{"compound": "W0.256Mo0.744S2", "space_group": "R3m, no. 160", "system": "random solid solution", "method": "r²SCAN+rVV10", "volume [Å³ per atom]": 18.1}
{"compound": "Ru0.367Al0.633P", "space_group": "F-43m, no. 216", "system": "random solid solution", "method": "r²SCAN", "volume [Å³ per atom]": 19.5}
{"compound": "stannite Cu2BeSnS4", "method": "r²SCAN", "volume [Å³ per atom]": 18.3}
{"compound": "gadolinium telluride GdTe2", "space_group": "P4/nmm, no. 129", "method": "r²SCAN+rVV10", "volume [Å³ per atom]": 29.3}
{"compound": "niobium sulfide NbS4", "space_group": "C2/c, no. 15", "method": "r²SCAN+rVV10", "volume [Å³ per atom]": 22.5}
{"compound": "HfS0.333Se2.667", "space_group": "P2_1/m, no. 11", "system": "random solid solution", "method": "r²SCAN+rVV10", "volume [Å³ per atom]": 23.3}
{"compound": "PrTe2Se", "space_group": "Cmcm, no. 63", "method": "r²SCAN+rVV10", "volume [Å³ per atom]": 29.4, "experiment": "volume = 28.49 Å³/atom (diffraction)"}
{"compound": "TiTeSe", "space_group": "P3m1, no. 156", "method": "r²SCAN+rVV10", "volume [Å³ per atom]": 24.8}
{"compound": "SiSeS", "space_group": "C2/m, no. 12", "method": "r²SCAN+rVV10", "volume [Å³ per atom]": 26.3}
{"compound": "weberite-type Gd3NbO7", "space_group": "C222_1, no. 20", "method": "r²SCAN", "volume [Å³ per atom]": 13.8}
{"compound": "Ti3GaC2 MAX phase", "method": "r²SCAN", "volume [Å³ per atom]": 12.5}
{"compound": "CuMo0.5W0.5O4", "space_group": "P-1, no. 2", "system": "random solid solution", "method": "r²SCAN", "volume [Å³ per atom]": 11.1}
{"compound": "SrZnSb0.267As0.733F", "space_group": "P4/nmm, no. 129", "system": "random solid solution", "method": "r²SCAN", "volume [Å³ per atom]": 19.9}
{"compound": "Sr3VTiO7", "space_group": "I4/mmm, no. 139", "system": "random solid solution", "method": "r²SCAN+U", "volume [Å³ per atom]": 12.8}
{"compound": "lithium manganese iodide LiMnI3", "space_group": "C2/m, no. 12", "method": "r²SCAN+U+rVV10", "volume [Å³ per atom]": 35.6}
{"compound": "In0.25Fe0.75PO4", "space_group": "Cmcm, no. 63", "system": "random solid solution", "method": "r²SCAN+U", "volume [Å³ per atom]": 11.2}